Simulation summary

Task: estimate the HSE03 result for Zn3CdSeTe3 (P3m1) (at 3 GPa).
Answer: calculated smallest direct gap 1.000 eV

Task: estimate the r2SCAN meta-GGA result for TaZrCaKO6 (F-43m) (at 6 GPa).
Answer: calculated smallest direct gap 3.316 eV

Q: What does PBE0 give for Ge4SSe3 (Pm)?
A: The calculated smallest direct gap is 2.263 eV.

Task: estimate the revPBE result for SnO2 (tin oxide) (P3121).
Answer: calculated smallest direct gap 1.965 eV
Measurements on SnO2 (P42/mnm) find a band gap of 3.6 eV (n-type).

Task: estimate the DFT-LDA result for a free-standing 2D crystal of WMoS4 (tungsten molybdenum sulfide) (+3% uniaxial strain in its plane, at right angles to a shortest lattice vector, other dimensions held).
Answer: calculated smallest direct gap 1.654 eV

Q: What does HSE06 hybrid DFT give for SrHF (F-43m)?
A: The calculated smallest direct gap is 6.043 eV.

Task: estimate the HSE06 hybrid DFT result for CdIn2S4 (Fd-3m).
Answer: calculated smallest direct gap 2.536 eV
In experiments on it, the smallest direct gap is 2.62 eV (spinel, 300 K, allowed transition, optical).

Task: estimate the HSE03 result for MgGeN2 (P3m1).
Answer: calculated smallest direct gap 1.004 eV
As measured, MgGeN2 (Pna21) has a band gap of 4.28 eV (film, optical transmittance).